Computed values

ordered Cd$_{0.8}$Hg$_{0.2}$Te in #160, shear strain of +3% between the [11$\bar{2}$0] and [0001] directions; DFT-HSE06; calculated smallest direct gap 0.950 eV; energy relative to the unstrained cell 1.295 meV/atom; shear stress 0.392 GPa [expt.: unstrained Cd0.8Hg0.2Te (alloy, F-43m): band gap 1.05 eV (300 K, optical transmission)]
TiCr$_{2}$Mn in #216; BEEF-vdW (remark: without LO-TO splitting); highest zone-center phonon frequency 320 cm⁻¹